* L10 NiFe, -1.5% uniaxial strain along [001]: PBE volume per atom 11.3 Å^3/atom; vs lab value: unstrained NiFe (P4/mmm): volume = 11.49 Å³/atom (diffraction)